{"compound": "SnGeO₄", "space_group": "I4₁md", "method": "DFT (PBEsol)", "enthalpy of formation [eV/atom]": -1.74}
{"compound": "MnW", "space_group": "Pm-3m", "method": "DFT (PBEsol)", "remark": "doubtful", "magnetization M [μB per atom]": 0.20}
{"compound": "LuThAl₆", "space_group": "P-6m2", "system": "(11-20) slab, 6.3 Å thick film", "method": "MACE-MPA-0 (machine-learned potential)", "surface energy γ [J m-2]": 1.11}
{"compound": "B2 NiAl", "space_group": "Pm-3m", "system": "tin substituting for aluminum, on 1 of 16 sublattice sites", "method": "DFT (PBEsol)", "density of electronic states g(E) within roughly 0.4 eV on either side of the Fermi level [states/eV per atom]": 0.415}
{"compound": "GeSb2Te4", "space_group": "R-3m", "system": "(10-11) surface, 11.0 Å film", "method": "PW91", "remark": "doubtful: it includes the strain energy of another functional's geometry", "surface energy γ [J m-2]": 0.26}
{"compound": "HfTaC₂", "space_group": "R-3m", "system": "(10-10) slab, 3.7 Å thick film", "method": "DFT (PBEsol)", "density of electronic states g(E) within roughly 0.2 eV on either side of the Fermi level [states/eV per atom]": 0.338}
{"compound": "RuIn₃", "space_group": "P4₂/mnm", "system": "(001) slab, 7.4 Å thick film", "method": "PET-OMAD-S (machine-learned potential)", "surface energy γ [J m-2]": 1.41}
{"compound": "Li₂MnO₂F", "space_group": "Cc", "system": "(010) slab, 13.1 Å thick film", "method": "DFT (PBEsol)", "surface energy γ [J m-2]": 1.19}
{"compound": "beta-Si3N4", "space_group": "P63/m", "system": "O substituting for N (site 2 of 2), 1 in 16", "method": "DFT (PBE)", "remark": "doubtful: it includes the strain energy of another functional's geometry", "substitution energy E_sub [eV]": 1.04}
{"compound": "TaSn₂S₃Se₃", "system": "iodine substituting for sulfur (site 1 of 3) in a sheet, on 1 of 9 sublattice sites", "method": "DFT (PBE)", "substitution energy E_sub [eV]": -0.01}
{"compound": "ZnTe", "system": "(110) slab, 12.9 Å thick film", "lab value": "ionisation energy 5.75 eV ((110) face)", "method": "HSE06 hybrid DFT", "ionization potential [eV]": 5.65}
{"compound": "Lu₂Se₃", "space_group": "Immm", "system": "(010) slab, 5.5 Å thick film", "method": "PBE0@PBE", "EA [eV]": 3.14}